DFT results

| formula | symmetry | functional | volume [Å³ per atom] | lab value |
|---|---|---|---|---|
| In2SbTe5 | P1 | r2SCAN+rVV10 | 35.5 | - |
| Hf5MnSb2 | I4/mcm | r2SCAN meta-GGA | 20.7 | - |
| ZnI2 | I-42d, tetragonal | r2SCAN meta-GGA | 38.7 | - |
| LiGeSe | P-3m1, trigonal | r2SCAN+rVV10 | 22.1 | - |
| ZrV2O5 | Pmc2_1, orthorhombic | r2SCAN+U | 10.2 | - |
| Ba3BiP | Pnma, orthorhombic | r2SCAN+rVV10 | 43.2 | - |
| SrI2 | P4_2/nmc, tetragonal | r2SCAN meta-GGA | 43.5 | SrI2 (Pbca): volume = 41.45 Å³/atom (diffraction) |
| Ru2SO6 | P2_12_12_1, orthorhombic | r2SCAN+rVV10 | 11.6 | - |
| LaYNi2Te5 | Cmcm, orthorhombic | r2SCAN+rVV10 | 24.6 | - |
| MnTcO4 | Cmmm | r2SCAN meta-GGA | 10.1 | - |
| K2BaCu4F16 | P422, tetragonal | r2SCAN meta-GGA | 15.9 | - |
| TiNb4Te8 | P6_3/mmc, hexagonal | r2SCAN+rVV10 | 25.6 | - |
| Cs3MnI6 | P2_1/c, monoclinic | r2SCAN+U+rVV10 | 47.1 | - |
| CsGaSe2-mC16 | - | HSEsol | 33.6 | - |
| TaRhZn | P4/mmm | r2SCAN meta-GGA | 15.1 | - |
| ZrMn2GaGe | I4mm | r2SCAN meta-GGA | 16.5 | - |